First-principles data

r2SCAN+rVV10 predicts that ZnSnBi2 [No. 122] has a shear modulus of elasticity of 19 GPa and a Young's modulus E of 49 GPa.

HSE06 predicts that V2O3(SeO4)2 [No. 15] has a static dielectric constant ε_0 of 11.

r2SCAN predicts that Tb3NiSi2 [Pnma] has a shear modulus of elasticity of 49 GPa and a Young's modulus E of 123 GPa.

r2SCAN gives V2Cr2C3 [No. 63] (spin polarisation off) a calculated bandgap of 0.0 eV.

r2SCAN+rVV10 gives Gd3InO6 [No. 148] a net spin moment of 0.0 μB/atom.

r2SCAN gives ScInF6 [No. 148] a crystal density of 3.72 g cm⁻³, a ΔE vs. competing phases of 1 meV atom⁻¹ and a cohesive energy of 4.99 eV atom⁻¹.

r2SCAN+D4 gives ordered Sb2Te1.5Se1.5 [No. 8] an average volume per atom of 30 Å^3/atom.

r2SCAN predicts that Ho4Ga3Ge [Pmm2] has a crystal density of 8.53 g cm⁻³, a ΔE vs. competing phases of -1 meV atom⁻¹ and a DOS at the Fermi level of 0.52 per eV per atom.

r2SCAN+rVV10 predicts that the (0001) surface of T2-MgAl2C2 [P-3m1] has an ionization energy of 4.0 eV.

r2SCAN predicts that La11V4O26 [No. 2] (remark: the magnetic order is undecided) has a net spin moment of 0.0 μB/atom.

r2SCAN gives a neutral Sr vacancy in SrPdGe3 [I4mm] a vacancy-induced Δμ_tot of 0.00 Bohr magnetons.

r2SCAN gives CaMn2P2 [I4/mmm] an average volume per atom of 18 Å^3/atom.

r2SCAN+rVV10 gives zircon-type holmium orthovanadate an average volume per atom of 13 Å^3/atom. In experiments on it, the volume is 13.30 Å³/atom (diffraction).

r2SCAN predicts that YFe4P2 [P42/mnm] has a crystal density of 6.40 g cm⁻³, a ΔE vs. competing phases of 40 meV atom⁻¹, a cohesive energy of 4.87 eV atom⁻¹ and a DOS at the Fermi level of 0.49 per eV per atom.

r2SCAN predicts that KAlSb4 [No. 62] has a r2SCAN high-frequency relative permittivity of 11.21.

r2SCAN+rVV10 gives CsTi2OTe2 [No. 123] an elongation of the Wulff polyhedron of 1, an equilibrium crystal shape (ECS) flatness of 1.73, a proportion of the equilibrium particle surface occupied by the dominant facet type of 38 %, a surface energy weighted by Wulff facet area fractions of 0.59 J m-2, an E_form (5 nm NP) of -1.595 eV atom⁻¹ and a sphericity of the Wulff shape of 0.88.

the study of a defect (r2SCAN, against HSE06's band edges) predicts that Ag on Mg's site in MgBeSn2P4 [I-4] has a defect formation energy for a midgap Fermi level, minimized over the allowed atomic chemical potentials of 0.70 eV and a formation energy of the defect on its preferred site (Fermi level at midgap, most favourable chemical potentials) of 0.70 eV.

r2SCAN+rVV10 predicts that ordered AgCd0.5Zn1.5GaS4 [No. 1] has a proportion of the equilibrium particle surface occupied by the dominant facet type of 23 %.

r2SCAN predicts that Hf4SnN3(10-12) [No. 194] has a surface energy of 1.8 J m-2.

r2SCAN predicts that CuHg2BS4 [No. 31] has a bulk modulus B_0 of 76 GPa.

r2SCAN+D4 gives chalcostibite-type copper antimony diselenide an E_exf of 41.4 meV/Å² and a non-dispersion part of the exfoliation energy of 26.08 meV/Å².

r2SCAN+U predicts that BaCd2V2O8 [No. 142] has a bulk modulus B_0 of 79 GPa.

HSE06 gives ScGaO3 [Pm-3m] a calculated bandgap of 2.7 eV.

HSE06 predicts that Ca2Ge7O16 [No. 117] has an average volume per atom of 12 Å^3/atom. As measured, it has a volume of 11.92 Å³/atom (295 K, diffraction).

r2SCAN predicts that CdBiSb(100) [No. 1] has a r²SCAN adsorption energy of H of 0.40 eV, a r²SCAN adsorption energy of S of -0.63 eV and a difference in adsorption energies (H minus S) at the r²SCAN level of 1.03 eV.

HSE06 predicts that Mg7In8CrF40 [No. 2] has a calculated bandgap of 2.0 eV.

r2SCAN+rVV10 predicts that CaCdGa [No. 12] has an enthalpy of formation of -0.5 eV atom⁻¹.

r2SCAN+rVV10 gives KAgTe [No. 129] a net spin moment of 0.0 μB/atom.

HSE06 gives SrPbLa8Si6O26 [No. 143] a calculated bandgap of 6.0 eV.

r2SCAN, against HSE06's band edges predicts that interstitial Cl in BaMgO2 [P3121] has a deepest defect transition level, from the nearer of the VBM and CBM of 1.56 eV and an acceptor ionization energy ΔE_A from the valence band edge of 1.56 eV.

r2SCAN gives Al31BN32 [No. 215] an average volume per atom of 10 Å^3/atom.

r2SCAN, against HSE06's band edges predicts that an interstitial Na atom in X2-scandium oxyorthosilicate [No. 15] has a donor energy level below the bottom of the conduction band of 0.90 eV and a deepest defect transition level, from the nearer of the VBM and CBM of 0.90 eV.